Calculated properties

[GFN1-xTB (tight binding)] WMoSe4, sheet (remark: without LO-TO splitting): highest phonon wavenumber at q = 0 (without LO–TO splitting) = 309 cm^-1
[PBEsol] stannite copper cadmium tin selenide, (001)-plane biaxial strain: -2.4%, cell clamped out of plane (remark: without LO-TO splitting): highest phonon wavenumber at q = 0 (without LO–TO splitting) = 241 cm^-1
[MACE-MPA-0 (machine-learned potential)] GeCS4 (I-4) (remark: without LO-TO splitting): highest phonon wavenumber at q = 0 (without LO–TO splitting) = 665 cm^-1
[MACE-MPA-0 (machine-learned potential)] La2ZnZrO6 (Fm-3m) (remark: without LO-TO splitting): highest phonon wavenumber at q = 0 (without LO–TO splitting) = 792 cm^-1
[PBE] WC-type NbN (P-6m2), +2% uniaxial strain along [1-100] (remark: without LO-TO splitting): highest phonon wavenumber at q = 0 (without LO–TO splitting) = 515 cm^-1
[rev-vdW-DF2] Tl2SbBi (P-4m2) (remark: without LO-TO splitting): highest phonon wavenumber at q = 0 (without LO–TO splitting) = 125 cm^-1
[PBEsol] Fe2CoAl (P4/mmm) (remark: without LO-TO splitting): highest phonon wavenumber at q = 0 (without LO–TO splitting) = 333 cm^-1
[SevenNet-l3i5 (machine-learned potential)] Y2AgCuCl8 (P-4) (remark: without LO-TO splitting): highest phonon wavenumber at q = 0 (without LO–TO splitting) = 299 cm^-1
[PET-OMAD-S (machine-learned potential)] Sr2CuWSe6 (Fm-3m) (remark: without LO-TO splitting): highest phonon wavenumber at q = 0 (without LO–TO splitting) = 268 cm^-1
[PBE+D3(BJ)] trigonal selenium (remark: without LO-TO splitting): highest phonon wavenumber at q = 0 (without LO–TO splitting) = 203 cm^-1 [observed: highest zone-centre phonon 236 cm⁻¹ (chain-structured selenium, powder, Raman spectroscopy)]
[SevenNet-l3i5 (machine-learned potential)] Mo4S7Se (R3m) (remark: without LO-TO splitting): highest phonon wavenumber at q = 0 (without LO–TO splitting) = 390 cm^-1
[SevenNet-l3i5 (machine-learned potential)] NaBiF2Br2 (P4mm) (remark: without LO-TO splitting): highest phonon wavenumber at q = 0 (without LO–TO splitting) = 263 cm^-1
[PW91] CdSiNSb (P3m1), uniaxial strain ε = +1.5% along [1-100] (remark: without LO-TO splitting): highest phonon wavenumber at q = 0 (without LO–TO splitting) = 827 cm^-1
[PET-OMAD-S (machine-learned potential)] NbSi7C8 (P3m1) (remark: without LO-TO splitting): highest phonon wavenumber at q = 0 (without LO–TO splitting) = 888 cm^-1
[SevenNet-0 (machine-learned potential)] MoB2 (P63/mmc) (remark: without LO-TO splitting): highest phonon wavenumber at q = 0 (without LO–TO splitting) = 859 cm^-1
[MACE-MPA-0 (machine-learned potential)] Zr2CrN (P63/mmc) (remark: without LO-TO splitting): highest phonon wavenumber at q = 0 (without LO–TO splitting) = 381 cm^-1